Crystal & Symmetry & System & measured & Functional & Remark & Highest zone-center phonon [cm⁻¹] \\
\hline
As2BiH3Sr3Zn3 & R3 & external pressure of 10 GPa & - & r2SCAN & without LO-TO splitting & 1352 \\
B2NP & R3m & - & - & r2SCAN & without LO-TO splitting & 988 \\
GaPd2Cu & Fm-3m & - & - & r2SCAN & without LO-TO splitting & 201 \\
Cs2F4Sr & I4/mmm & -1% (001) biaxial strain & - & HSE06 & without LO-TO splitting & 370 \\
tetragonal Ag2CdI4 & I-42m & under biaxial strain of +2.4% in the (100) plane, other dimensions fixed & - & HSE06 & without LO-TO splitting & 134 \\
BiIn2SbTe6 & Cm & - & - & rVV10 & without LO-TO splitting & 148 \\
MnP-type NiSi & Pnma & - & NiSi (Pnma): highest zone-centre phonon 398 cm⁻¹ (film, Raman scattering at room temperature) & GFN1-xTB (tight binding) & doubtful: it relaxed to a cell whose proportions differ from the given one's by over 8%; without LO-TO splitting & 291 \\
c-BN & - & -0.5% (111) biaxial strain & unstrained BN (zinc blende (cubic), F-43m): highest zone-centre phonon 1056 cm⁻¹ (Raman scattering) & r2SCAN & without LO-TO splitting & 1058 \\
Mo2Ta3 & I4/mmm & - & - & HSE06 & without LO-TO splitting & 236 \\
Cd2Rb2S4Sr & C2/m & +1% (001) biaxial strain & - & r2SCAN & without LO-TO splitting & 292 \\
TbNbSi & P4/nmm & - & - & PET-OMat-S (machine-learned potential) & without LO-TO splitting & 301 \\
cubic BaO3Zr & - & shear strain of +4.5% between the [110] and [001] directions & unstrained BaO3Zr (cubic perovskite, Pm-3m): highest zone-centre phonon 516 cm⁻¹ (single crystal, infrared reflectivity with Kramers-Kronig analysis) & PBEsol & without LO-TO splitting & 515 \\
GaLa2Ni & P4/mmm & - & - & MACE-MPA-0 (machine-learned potential) & without LO-TO splitting & 107 \\
MoZn4 & Im-3m & - & - & HISS & doubtful; without LO-TO splitting & 258 \\
BaCd2O2S2Sr & P3m1 & - & - & r2SCAN & without LO-TO splitting & 530 \\
HfO2 & P42/nmc & - & HfO2 (monoclinic, P21/c): highest zone-centre phonon 774 cm⁻¹ (highest Raman-active mode, Raman spectroscopy) & r2SCAN & without LO-TO splitting & 688 \\